DFT results

Task: estimate the rev-vdW-DF2 result for a (001)-oriented surface of Ta$_9$Nb$_2$ (C2/m, monoclinic) (10.9 Å film).
Answer: E$_{vac}$ − E$_F$ 3.98 eV

Task: estimate the HSE06 result for a (100)-oriented surface of Mg$_4$MnSTe$_4$ (I$\bar{4}$, tetragonal) (9.8 Å film).
Answer: theoretical VBM–CBM gap 1.86 eV

Task: estimate the PBEsol result for Ta$_{11}$Nb (Cmmm, orthorhombic).
Answer: average DOS within approximately ±0.4 eV of the Fermi level 1.316 states/eV per atom, modulus of rigidity (Hill average) 68.74 GPa, E$_{VRH}$ 185.5 GPa, polycrystalline Poisson's ratio ν (Hill average) 0.349, aggregate compressional wave velocity V$_P$ 4.267 km/s and v$_t$ (polycrystal) 2.053 km/s

Task: estimate the MACE-MPA-0 (machine-learned potential) result for Mn2FeGa (Fm-3m).
Answer: E$_{form}$ -0.07 eV/atom

Q: What does r2SCAN+SOC give for Ag substituting for Au (site 2 of 5) in Au14ZnIn (P4/mmm) (1 in 28)?
A: The average DOS within approximately ±0.4 eV of the Fermi level is 0.314 states/eV per atom.

Task: estimate the r2SCAN+rVV10 result for a (110)-oriented surface of Cs$_2$NaFeCl$_6$ double perovskite (Fm$\bar{3}$m, cubic) (7.3 Å film).
Answer: largest local spin magnetic moment μ$_{spin}$ 4.020 Bohr magnetons

Q: What does r2SCAN+SOC give for a (010)-oriented surface of Cu$_2$CdGeS$_3$Te (Cm, monoclinic) (4.0 Å film) (remark: doubtful: it includes the strain energy of another functional's geometry)?
A: The γ$_{surf}$ is 0.46 J/m^2.

Q: What does vdW-DF2 give for a (100)-oriented surface of Sc$_2$Co$_2$Zn (Immm, orthorhombic) (11.8 Å film) (remark: doubtful: it includes the strain energy of another functional's geometry)?
A: The γ$_{surf}$ is 1.56 J/m^2.

Task: estimate the r2SCAN+D3(BJ) result for CaGa$_2$As$_2$O$_7$ (R32, rhombohedral).
Answer: E$_{form}$ -2.00 eV/atom

Q: What does PBEsol give for the (010) surface of Sc2FeSi2 (C2/m) (5.9 Å film)?
A: The magnetic moment per atom is 0.15 μB/atom.

Task: estimate the PBEsol result for a neutral Fe-on-Pt antisite (next to 10 Fe and 2 Mn) in MnFe8Pt3 (Cmmm) (24-atom cell) (remark: not the ground state).
Answer: average DOS within approximately ±0.4 eV of the Fermi level 1.320 states/eV per atom, spin polarization around the Fermi energy -19.73 %, total spin magnetic moment of the cell 51.35 Bohr magnetons and largest local spin magnetic moment μ$_{spin}$ 2.912 Bohr magnetons

Q: What does rev-vdW-DF2 give for Cs2LiSb (Cmcm)?
A: The theoretical lowest direct bandgap is 0.838 eV.

Task: estimate the HSE06 result for the neutral Si$_{Ni}$ defect in La$_2$NiCuSi$_4$ (Amm2, orthorhombic) (32-atom cell).
Answer: average DOS within approximately ±0.4 eV of the Fermi level 0.225 states/eV per atom

Q: What does r2SCAN give for Ge$_5$Si (C2, monoclinic)?
A: The lattice parameter a is 8.340 Å, the b is 8.354 Å and the lattice parameter c is 7.032 Å.

Task: estimate the LDA result for AgAl$_8$ (I4/mmm, tetragonal).
Answer: theoretical VBM–CBM gap 0.00 eV

Task: estimate the optB88-vdW result for the Ge$_{Si}$ defect in SrAl$_3$Si (I4mm, tetragonal) (1 in 5) (remark: doubtful: it includes the strain energy of another functional's geometry).
Answer: substitution energy E$_{sub}$ -0.18 eV

Task: estimate the PBEsol result for the Bi$_{Sn}$ defect (site 3 of 3) in AuCu$_7$Sn$_8$ (P2/m, monoclinic) (1 in 16).
Answer: substitution energy E$_{sub}$ 0.41 eV

Q: What does HSE06 give for Sr3SSe2 (P-3m1)?
A: The lattice parameter a is 4.377 Å, the lattice parameter c is 10.73 Å, the mass density is 4.224 g/cm^3, the average nearest-neighbor distance is 3.085 Å and the shortest interatomic contact is 3.051 Å.

Q: What does r2SCAN give for a film with its surfaces parallel to the (11$\bar{2}$0) planes of InAu$_2$SbBi$_2$ (about 9 Å thick (on the ordered crystal's own axes), with Ag for the outermost In)?
A: The average DOS within approximately ±0.2 eV of the Fermi level is 0.353 states/eV per atom.

Q: What does HSE06 give for the Pb$_{Cd}$ defect in CdGeP$_2$ chalcopyrite (1 in 10)?
A: The lattice parameter a is 5.822 Å, the lattice parameter c is 10.80 Å, the ⟨d⟩ from the doped site to its 4 NNs is 2.803 Å and the relative change in mean atomic volume is 1.732 %.

Q: What does r2SCAN+rVV10 give for Ti$_3$MoC$_4$ (R$\bar{3}$m, rhombohedral)?
A: The average DOS within approximately ±0.2 eV of the Fermi level is 0.259 states/eV per atom.

Task: estimate the PET-OMat-S (machine-learned potential) result for Bi substituting for Mn in MnIn2S2Se2 (Cm) (1 in 4) (remark: doubtful).
Answer: substitution energy E$_{sub}$ 0.66 eV

In the lab, Nb2O5 (C2/c) shows a volume of 11.91 Å³/atom (diffraction).
Task: estimate the PET-OMat-S (machine-learned potential) result for Nb$_2$O$_5$ (C2/m, monoclinic) (remark: doubtful: a label or description may not fit the structure that was computed).
Answer: mean atomic volume 18.8 Å³/atom

Task: estimate the r2SCAN+D3(BJ)-ATM result for a (010)-oriented surface of RbHgF$_2$Br (P2$_1$/m, monoclinic) (9.7 Å film).
Answer: IP 6.43 eV

Task: estimate the r2SCAN+SOC result for the neutral V$_{W}$ defect (site 4 of 4) in W$_5$Mo$_7$ (P2/m, monoclinic) (24-atom cell).
Answer: average DOS within approximately ±0.4 eV of the Fermi level 0.536 states/eV per atom

Task: estimate the PET-MAD-S 1.6 (machine-learned potential) result for the neutral V$_{Te}$ defect in Ti$_5$Te$_4$ (I4/m, tetragonal) (27-atom cell, Ti-rich).
Answer: formation energy 1.98 eV

Q: What does r2SCAN give for a (001)-oriented surface of TiIrGe (Pnma, orthorhombic) (14.7 Å film)?
A: The average nearest-neighbor distance is 2.522 Å, the film thickness (nucleus to nucleus) is 13.53 Å and the shortest interatomic contact is 2.408 Å.

Q: What does SevenNet-l3i5 (machine-learned potential) give for CaLaIrZn (C2, monoclinic)?
A: The mean atomic volume is 25.1 Å³/atom.

Task: estimate the PET-OMAD-S (machine-learned potential) result for a neutral Ru vacancy in La2RuPd (Fm-3m) (32-atom cell, from the pure elements).
Answer: formation energy -0.23 eV

Q: What does r2SCAN give for a (001)-oriented surface of Ti$_4$CrN$_5$ (I4/mmm, tetragonal) (10.4 Å film) (remark: not the ground state)?
A: The magnetic moment per atom is 0.24 μB/atom.

Measurements on RuSi0.5Ge0.5 (alloy, P213) find a band gap of 0.2 eV (electrical transport).
Task: estimate the r2SCAN result for Ru2GeSi (Fm-3m).
Answer: theoretical VBM–CBM gap 0.00 eV

Q: What does LDA give for a 2D form of GeBi$_2$S$_4$ (R$\bar{3}$m, rhombohedral) (2 layers)?
A: The conduction band minimum below the vacuum level is 5.59 eV.